DFT results

When bulk Nb (Im-3m) is measured, the band gap is 0 eV (a metal, no gap). With DFT-PBE, we obtain for the (110) surface of Nb [Im-3m] (4.7 Å film) a computed electronic band gap of 0.00 eV.

Calculations on the (11-20) surface of Mg2SSe [R3m] (6.1 Å film) with HSE06@PBE yield a computed electronic band gap of 3.80 eV.

With DFT-PBE, we obtain for the (100) surface of BaNbMnAs2 [I-4m2] (4.0 Å film) a computed electronic band gap of 0.00 eV.

In experiments on Hf3N4 (I-43d), the band gap is 2.05 eV (soft X-ray absorption and emission spectroscopy). With DFT-HSE06, we obtain for spinel Hf₃N₄ a computed electronic band gap of 1.90 eV.